Calculated properties

orthorhombic MgPb2S2Se (space group Imm2, No. 44), (100) biaxial strain, ε = +0.5% | PBE | electron effective mass m*: 0.24 mₑ
thortveitite-type indium germanate (space group C2/m, No. 12), (001) biaxial strain, ε = -1.5% | PBEsol | maximum first-shell bond length around germanium: 1.769 Å | out-of-plane strain normal to (001): 1.658 %
Nb7Fe6 μ phase | PET-OMat-S (machine-learned potential) | atomic volume: 15 A^3/atom
WMoSiN (space group R3m), at 1.5 GPa | PBE | atomic volume: 12 A^3/atom
B2 CoFe (space group Pm-3m, No. 221), at p = 1.5 GPa | PBEsol | mean density of states in a window of roughly ±0.2 eV centred on EF: 0.725 states/eV per atom | Fermi velocity averaged over the Fermi surface: 3.849 10⁵ m/s | spin polarization around the Fermi energy: -57.26 % | largest atomic spin magnetic moment: 2.734 Bohr magnetons [observed: CoFe (Pm-3m) at ambient pressure: ordered moment 2.9 μB (for Fe)]
hexagonal TaNbCo6 (space group P-6m2, No. 187), (0001) biaxial strain, ε = +1.2% | PBEsol | atomic volume: 12 A^3/atom
cubic perovskite calcium zirconate | r2SCAN (remark: doubtful) | hole effective mass (harmonic mean over directions): 1.311 mₑ
cubic Sr3AsSb (space group Pm-3m, No. 221), at p = 1 GPa | PBEsol (remark: doubtful: the gap is so narrow that the bands may be inverted) | hole effective mass (harmonic mean over directions): 0.066 mₑ
hexagonal MnNBr (space group P-6m2, No. 187) | MACE-MPA-0 (machine-learned potential) (remark: not the ground state; doubtful: it includes the strain energy of another functional's geometry) | formation energy per atom: 0.0 eV atom⁻¹
monoclinic YGaAlN3 (space group Cm, No. 8) | PBEsol | calculated band gap Eg: 2.3 eV
hexagonal thallium gallium diselenide (TlGaSe2) (space group P-6m2, No. 187) | PBE+D3(BJ) | atomic volume: 28 A^3/atom [observed: TlGaSe2 (I4/mcm): volume 26.01 Å³/atom (diffraction)]
tetragonal Ba2HfZrO6 (space group P4/mmm, No. 123), (110) biaxial strain, ε = -1.6% | PBEsol | wavenumber of the lowest-lying optical phonon at the Brillouin zone centre (negative if imaginary): 77.02 cm⁻¹ | average electronic part of the relative permittivity: 4.837 | n_avg (long-wavelength limit, mean over directions): 2.199
pyrochroite MnH2O2 (space group P-3m1, No. 164) | LDA (remark: not the ground state) | single-crystal elastic constant C33: 91.22 GPa | single-crystal elastic constant C44: 28.28 GPa | largest atomic spin magnetic moment: 4.809 Bohr magnetons | isotropic Poisson ratio (VRH): 0.285 [observed: ordered moment 4.9 μB (trigonal, for Mn, 4.2 K)]
trigonal SrCdAlSi2 (space group P3m1, No. 156) | revTPSS | mean density of states in a window of roughly ±0.2 eV centred on EF: 0.397 states/eV per atom
rock salt indium monotelluride, (001) biaxial strain, ε = -2.4% | PET-OMat-S (machine-learned potential) | wavenumber of the lowest-lying optical phonon at the Brillouin zone centre (negative if imaginary): 20.44 cm⁻¹
WReSe4 (space group P-6m2) | r2SCAN+rVV10 | mean density of states in a window of roughly ±0.2 eV centred on EF: 0.369 states/eV per atom | spin polarization around the Fermi energy: 72.70 % | largest atomic spin magnetic moment: 0.871 Bohr magnetons
rhombohedral MgZnO2 (space group R-3m, No. 166), [11-20] axis strained uniaxially by +3% | PBEsol+D3 | atomic volume: 10 A^3/atom
cubic KLaHfPbO6 (space group F-43m, No. 216) | PBEsol | formation energy per atom: -2.4 eV atom⁻¹
ZrPdSi4 (space group Amm2) | PET-OMat-S (machine-learned potential) | formation energy per atom: -0.3 eV atom⁻¹
tetragonal Sr2HfTiO6 (space group I4/m, No. 87) | SevenNet-0 (machine-learned potential) | wavenumber of the lowest-lying optical phonon at the Brillouin zone centre (negative if imaginary): -52.17 cm⁻¹
trigonal AuCuSn2 (space group P-3m1, No. 164), (10-10) biaxial strain, ε = -0.8% | PET-MAD-S 1.6 (machine-learned potential) | atomic volume: 21 A^3/atom
orthorhombic Au3PdCu4Sn4 (space group Amm2, No. 38) | SevenNet-l3i5 (machine-learned potential) | wavenumber of the lowest-lying optical phonon at the Brillouin zone centre (negative if imaginary): 27.00 cm⁻¹
cubic TiTaRu2 (space group Fm-3m, No. 225), at p = 3 GPa | r2SCAN | atomic volume: 15 A^3/atom
monoclinic Fe3Pt5 (space group Pm, No. 6) | EAM (force field) | atomic volume: 13 A^3/atom
rock salt germanium monosulfide | PBE | isotropic shear modulus μ (Hill approximation): 49.25 GPa | Hill-averaged Young's modulus: 118.0 GPa | single-crystal elastic constant C11: 172.6 GPa | single-crystal elastic constant C12: 11.52 GPa | single-crystal elastic constant C44: 35.05 GPa
Sc5GaN6 (space group P4/mmm), on the lattice of Sc5InN6 | PET-OMat-S+D3(BJ) (machine-learned potential) (remark: without LO-TO splitting) | highest optical phonon frequency at Γ: 644 cm⁻¹
cubic La2RuCoO6 (space group Fm-3m, No. 225) | LDA | formation energy per atom: -2.4 eV atom⁻¹
chalcopyrite lithium indium diselenide | PBEsol | isotropic shear modulus μ (Hill approximation): 12.54 GPa | Hill-averaged Young's modulus: 33.22 GPa | single-crystal elastic constant C11: 39.16 GPa | single-crystal elastic constant C12: 23.81 GPa | single-crystal elastic constant C13: 28.13 GPa
hexagonal ScAl3C3 (space group P63/mmc, No. 194), (0001) biaxial strain, ε = +1.5% | r2SCAN | E_strained − E_unstrained: 7.295 meV/atom | average in-plane normal stress (+ tensile, − compressive): 6.629 GPa
La5Re3NiO16 (space group P-1) | PBE+U | formation energy per atom: -3.0 eV atom⁻¹
Cd2SSe (space group P3m1), at 2 GPa | GW (G₀W₀@PBEsol) | calculated band gap Eg: 1.5 eV
cubic LuVO3 (space group Pm-3m, No. 221), fixed PrVO3 cell | SCAN | mean density of states in a window of roughly ±0.2 eV centred on EF: 0.596 states/eV per atom